Computed values

hexagonal close-packed strontium
functional: SevenNet-l3i5 (machine-learned potential)
volume: 55 Å³ per atom
experiment: Sr (Fm-3m): volume = 56.32 Å³/atom (diffraction)